compound, space group, theory, result, lab value
Ni5Cu2, Immm, DFT (r2SCAN), crystal density 9.275 g cm⁻³; avg. NN distance r_NN 2.453 Å; lattice parameter a 2.484 Å; lattice parameter b 3.487 Å; c 17.39 Å; ⟨d⟩ from the Ni site to its 12 NNs 2.475 Å, -
MgCdZn2Se2S2, Cm, DFT (PBEsol), crystal density 4.427 g cm⁻³; avg. NN distance r_NN 2.407 Å; lattice parameter a 14.93 Å; lattice parameter b 4.004 Å; c 6.931 Å; lattice parameter β (conventional cell) 117.6 deg, -
C10H10O4Te2, No. 2, HSE06+D3, crystal density 2.483 g cm⁻³; avg. NN distance r_NN 1.199 Å; lattice parameter a 5.675 Å; lattice parameter b 6.825 Å; c 8.379 Å; ⟨d⟩ from the Te site to its 2 NNs 2.122 Å, -
Pt-Cu-Al compound Pt2Cu4Al9, No. 164, DFT (r2SCAN), crystal density 6.489 g cm⁻³; avg. NN distance r_NN 2.462 Å; lattice parameter a 4.181 Å; c 15.00 Å; ⟨d⟩ from the Pt site to its 11 NNs 2.642 Å, -
Cu2GeTe3, No. 9, DFT (r2SCAN), crystal density 6.015 g cm⁻³; avg. NN distance r_NN 2.564 Å; lattice parameter a 7.312 Å; lattice parameter b 12.69 Å; c 7.349 Å; lattice parameter β (conventional cell) 109.4 deg, "Cu2GeTe3 (cubic, F-43m): density 6.11 g/cm³ (X-ray density from measured cell)"
YbB12, Fm-3m, DFT (PBEsol), crystal density 4.899 g cm⁻³; avg. NN distance r_NN 1.788 Å; lattice parameter a 7.432 Å; ⟨d⟩ from the Yb site to its 24 NNs 2.763 Å, "density 4.825 g/cm³ (X-ray density), a = 7.46 Å (110 K, diffraction)"
titanium tantalum oxide TiTaO4, No. 36, DFT (r2SCAN), crystal density 6.531 g cm⁻³; avg. NN distance r_NN 1.921 Å; lattice parameter a 3.688 Å; lattice parameter b 15.78 Å; c 5.118 Å; ⟨d⟩ from the Ti site to its 9 NNs 2.435 Å, -
sodium praseodymium ruthenium hydride NaPrRuH6, No. 216, DFT (PBEsol), crystal density 5.040 g cm⁻³; avg. NN distance r_NN 1.885 Å; lattice parameter a 7.095 Å; ⟨d⟩ from the Pr site to its 12 NNs 2.509 Å, -
cadmium mercury zinc sulfide CdHg2ZnS4, No. 40, hybrid DFT (HSE06), crystal density 6.037 g cm⁻³; avg. NN distance r_NN 2.458 Å; lattice parameter a 8.174 Å; lattice parameter b 8.191 Å; c 11.62 Å, -
magnesium tin sulfide Mg2SnS4, No. 121, hybrid DFT (HSE06), crystal density 2.750 g cm⁻³; avg. NN distance r_NN 2.410 Å; lattice parameter a 5.825 Å; c 10.52 Å; ⟨d⟩ from the S site to its 3 NNs 2.435 Å, "Mg2SnS4 (orthorhombic, Pnma): density 3.237 g/cm³ (single crystal, calculated from X-ray cell)"
Nb-Re compound Nb8Re, No. 139, DFT (r2SCAN), crystal density 9.771 g cm⁻³; avg. NN distance r_NN 2.804 Å; lattice parameter a 9.858 Å; c 3.251 Å; ⟨d⟩ from the Re site to its 8 NNs 2.782 Å, -
lead zirconium niobium oxide Pb3ZrNb2O9, No. 8, DFT (r2SCAN), crystal density 8.338 g cm⁻³; avg. NN distance r_NN 2.124 Å; lattice parameter a 10.13 Å; lattice parameter b 5.812 Å; c 7.049 Å; lattice parameter β (conventional cell) 90.40 deg, -